formula; symmetry; case; functional; remark; result; measured
orthorhombic CsTl4I5 (cesium thallium iodide); Immm; (010) face, 10.6 Å film; DFT-r2SCAN; -; specific surface energy 0.08 J m-2; -
CaCo2BP; I4mm; -; DFT-HSE06; -; computed energy band gap 0.00 eV; -
Pt2Au intermetallic; -; (0001) thin film, about 14 Å thick ({111} on the underlying cubic axes), with Pd for the outermost Pt; DFT-r2SCAN; -; work function 5.23 eV; -
tetragonal NbIr intermetallic; P4/mmm; substitutional Na impurity at the Nb site, 1 in 16; DFT-PBEsol; -; substitution energy E_sub 3.08 eV; -
monoclinic Ag8Zn2Ga intermetallic; C2/m; (110) face, 7.8 Å film; SOGGA; -; work function 4.21 eV; -
tetragonal LaCdInGaAl4; P4mm; -; BEEF-vdW; doubtful: the cell and its end members may not have kept one structure; mixing energy relative to LaCdGa2Al4 and LaCdIn2Al4 in the P4/mmm structure 2.896 meV/atom; -
Ta2AuAl; P4/mmm; Hg substituting for Al, 1 in 8; DFT-r2SCAN; -; substitution energy E_sub 1.81 eV; -
Pd5AgSi; P4/mmm; Pb substituting for Ag, 1 in 4; DFT (LDA); -; mean density of states in a window of roughly ±0.4 eV centred on EF 0.516 states/eV per atom; -
rhombohedral Sb2Se2Te; R-3m; substitutional Pt impurity at the Sb site, 1 in 26; r²SCAN+D3(BJ); -; "total magnetization of the cell 1 μ_B; maximum site-projected spin moment 0.297 μ_B"; -
orthorhombic Mg2CdY3Cu3 intermetallic; Amm2; -; DFT-r2SCAN; -; "polycrystalline transverse sound velocity 2.185 km s⁻¹; Debye temperature ΘD from the average sound velocity 264.2 K"; -
monoclinic Sr2CaZn9 intermetallic; C2/m; (100) face, 9.0 Å film; DFT-r2SCAN; -; specific surface energy 0.67 J m-2; -
tetragonal LaScPt2Zn intermetallic; I-4m2; -; HSEsol; -; computed energy band gap 0.00 eV; -
hexagonal Hf3Zr3GaBi2 intermetallic; P-62m; -; SCAN; -; mean density of states in a window of roughly ±0.4 eV centred on EF 0.400 states/eV per atom; -
tetragonal Ta2NbRu3 intermetallic; P4/mmm; -; DFT-PBEsol; -; mean density of states in a window of roughly ±0.4 eV centred on EF 0.843 states/eV per atom; -
D024 TiPt3; P63/mmc; (0001) surface, 4.5 Å film; DFT-HSE06; -; mean density of states in a window of roughly ±0.2 eV centred on EF 0.772 states/eV per atom; -
orthorhombic MoPd5 intermetallic; Cmmm; (010) face, 5.8 Å film; r²SCAN+SOC; -; mean density of states in a window of roughly ±0.2 eV centred on EF 0.991 states/eV per atom; -
orthorhombic GeClBr; Pmn2_1; -; DFT (LDA); -; "computed largest Eg near the Fermi energy 1.945 eV; computed ε(lowest unoccupied) − ε(highest occupied) 1.945 eV"; -
trigonal SrCaAu2Ga2 intermetallic; P-3m1; (11-20) face, 6.8 Å film; DFT-r2SCAN; -; computed energy band gap 0.00 eV; -
tetragonal Cs2MgI4 (cesium magnesium iodide); I4/mmm; -; PBEsol+D3; doubtful: it includes the strain energy of another functional's geometry; formation energy from the elements -1.82 eV atom⁻¹; -
tetragonal TiNi4Al5 intermetallic; P4/mmm; (110) face, 8.0 Å film; DFT-HSE06; -; computed energy band gap 0.00 eV; -
triclinic Ir2Rh3NiPt intermetallic; P-1; -; PET-OMat-S (machine-learned potential); -; compression modulus 261 GPa; -
orthorhombic Y3Sn3Ge (yttrium tin germanide); Cmcm; -; PET-MAD-S 1.6 (machine-learned potential); doubtful: the cell and its end members may not have kept one structure; mixing energy relative to Y3Ge4 and Y3Sn4 in the Cmcm structure 39.10 meV/atom; -
tetragonal ZrTiNb2Ni4Si8; I4mm; -; DFT-r2SCAN; -; cell volume per atom 14.0 Å³ per atom; -
rhombohedral TiW2Mo4Al intermetallic; R-3m; neutral Al-on-Ti antisite defect, 32-atom cell, from the pure elements; MACE-MPA-0 (machine-learned potential); -; energy of formation 0.59 eV; -
tetragonal GeS2; I-42d; -; HISS; -; "computed largest Eg near the Fermi energy 4.277 eV; computed ε(lowest unoccupied) − ε(highest occupied) 4.277 eV"; GeS2 (phase not stated): band gap = 3.4 eV
monoclinic BaAgVTe3 (barium silver vanadium telluride); P2_1/m; (010) face, 8.5 Å film; MS1; -; computed energy band gap 0.28 eV; -
tetragonal V2Pt9Au intermetallic; P4/mmm; neutral Pt vacancy (site 1 of 4), 24-atom cell; v2-sregTM; -; "mean density of states in a window of roughly ±0.4 eV centred on EF 0.907 states/eV per atom; spin polarization P close to the Fermi level 27.37 %; maximum site-projected spin moment 0.657 μ_B"; -
tetragonal Sc5Al3 intermetallic; I4/mmm; (100) face, 6.5 Å film; r²SCAN+rVV10; -; work function 3.45 eV; -
Mo4GaS8; F-43m; -; HSE12s; -; maximum site-projected spin moment 0.249 μ_B; -
triclinic Pt4Pd5In4 intermetallic; P-1; substitutional Al impurity at the In site, 1 in 8; DFT-HSE06; doubtful: it includes the strain energy of another functional's geometry; substitution energy E_sub -0.83 eV; -
La4CoCl5; C2/m; neutral Cl vacancy (site 1 of 3), 30-atom cell; DFT-PBEsol; -; mean density of states in a window of roughly ±0.4 eV centred on EF 0.700 states/eV per atom; -
CdZn3S4; R3m; (11-20) surface, 7.7 Å film; HISS; -; computed energy band gap 3.80 eV; Cd0.25Zn0.75S (alloy, P63mc): band gap = 3.2 eV (film, optical absorption)